Crystal & Space group & Case & Functional & Remark & Result & lab value \\
\hline
Zr2AsO & R-3m & at 7.5 GPa & DFT (PBEsol) & - & mean Fermi speed 4.620 10⁵ m/s & - \\
BaFe2TiO6 & R3 & +1% uniaxial strain parallel to [0001] & SCAN & - & reciprocal of the direction-averaged inverse hole effective mass 1.714 m_e; largest local magnetic moment (spin contribution) 3.959 μB & - \\
Pb3Hf2ZrO9 & P4/mmm & - & DFT (r2SCAN) & doubtful & average electron effective mass 0.29 m_e & - \\
Nb4VC5 & R-3m & (11-20) biaxial strain, ε = +1% & DFT (PBEsol) & - & atomic volume 10.7 Å^3/atom & - \\
Sr2HfTiO6 & P4/mmm & - & DFT (PBEsol) & - & atomic volume 12.8 Å^3/atom & - \\
BaCd2Sb2 & P-3m1 & - & WC & doubtful & N(E) within ~0.2 eV of EF 0.047 states/eV per atom & - \\
ordered Ga0.5Al0.5Te & - & freestanding sheet, biaxially strained in plane by +1.6% & DFT (r2SCAN) & doubtful & VBM depth below vacuum 5.70 eV & - \\
GeS2 & - & sheet, +1.6% biaxial strain in its plane & DFT (PBEsol) & - & wavenumber of the lowest-lying optical phonon at the Brillouin zone centre (negative if imaginary) 121.6 cm⁻¹ & - \\
Pb2MgIrO6 & Fm-3m & - & LAK & - & N(E) within ~0.2 eV of EF 0.616 states/eV per atom & - \\
CeAgCuGe2 & I-4m2 & +1% biaxial strain in the (001) plane & DFT (PBE) & - & perpendicular strain ε⊥ along the (001) normal -0.964 % & - \\
FeGa2Te4 & P-42m & - & PW91 & doubtful: it includes the strain energy of another functional's geometry & E_f -0.20 eV/atom & - \\
cristobalite-type GeO2 & P41212 & - & LAK & doubtful: it includes the strain energy of another functional's geometry & total-energy difference E − E_P63/mmc -142.9 meV per atom & - \\
ordered Sc0.5Ga0.5N & Pna21 & - & DFT (PBE) & - & density ρ 4.535 g cm⁻³; ⟨dNN⟩ 2.002 Å; unit cell dimension a 5.855 Å; b lattice parameter 6.831 Å; unit-cell edge length c 5.226 Å; average distance from the Ga site to its 4 nearest neighbors 1.983 Å & - \\
HfZn & Pm-3m & - & DFT (LDA) & without LO-TO splitting & highest-frequency Γ mode without LO–TO splitting 170 cm⁻¹ & - \\
ordered CuCl0.6Br0.4 & Immm & - & GFN1-xTB (tight binding) & - & atomic volume 18.0 Å^3/atom & - \\
TaNb2C3 & P-6m2 & - & DFT (PBE) & - & wavenumber of the lowest-lying optical phonon at the Brillouin zone centre (negative if imaginary) 79.41 cm⁻¹ & - \\
AuMgPt4 & P-6 & - & optB88-vdW & doubtful: it includes the strain energy of another functional's geometry & E_f -0.29 eV/atom & - \\
NaSr2SiI & P4mm & -2% uniaxial strain parallel to [001] & DFT (PBEsol) & without LO-TO splitting & highest-frequency Γ mode without LO–TO splitting 304 cm⁻¹ & - \\
InGaAlN3 & P63mc & - & DFT (r2SCAN) & - & bulk elastic modulus 175 GPa & - \\
ZrRuC & P-62m & - & DFT (PBEsol) & - & N(E) within ~0.2 eV of EF 0.508 states/eV per atom & - \\
Li2AgBi & F-43m & +1.5% uniaxial strain along [001], other dimensions held & DFT (PBEsol) & - & N(E) within ~0.2 eV of EF 0.070 states/eV per atom; strain energy 0.452 meV per atom; longitudinal stress in uniaxial tension (+) or compression (−) 0.744 GPa & - \\
Sn & I4/mmm & - & DFT (r2SCAN) & - & atomic volume 37.5 Å^3/atom & Sn (I41/amd): volume 27.06 Å³/atom (298 K, diffraction) \\
ordered GaAs0.5Sb0.5 & Ima2 & - & DFT (LDA) & doubtful: it includes the strain energy of another functional's geometry & E_f -0.17 eV/atom & - \\
HfTi3Si2Ge2 & Pm & -3.6% uniaxial strain parallel to [100] & DFT (PBE) & - & atomic volume 15.9 Å^3/atom & - \\